Ga₂AlAs₃ (space group P3m1, No. 156)
functional: r2SCAN
volume: 22.8 Å^3/atom

CsSnClIBr (space group P4/mmm, No. 123), -2.4% uniaxial strain parallel to [100]
functional: r2SCAN
volume: 40.4 Å^3/atom

D023 HfAl₃, (110) in-plane biaxial strain of +2%
functional: PET-OMat-S (machine-learned potential)
volume: 17.7 Å^3/atom

Li₄CaCdGe₂ (space group R3̄m, No. 166), (0001) in-plane biaxial strain of +2%
functional: PBE
volume: 18.6 Å^3/atom

Fe₂HfSi₂ (space group Pbcm, No. 57), (100) in-plane biaxial strain of -1.5%
functional: MACE-MPA-0 (machine-learned potential)
volume: 12.5 Å^3/atom

3R-NbS₂ (space group R3m, No. 160)
functional: PBE+D3(BJ)
volume: 18.5 Å^3/atom

CoAg (space group R3̄m, No. 166), AFM, alternating (101̄1) planes
functional: PBEsol
volume: 13.7 Å^3/atom

rhombohedral Bi (space group R-3m), -1.5% biaxial strain in the (0001) plane
functional: PBEsol
volume: 34.0 Å^3/atom
lab value: unstrained Bi (R-3m): volume 35.38 Å³/atom (diffraction)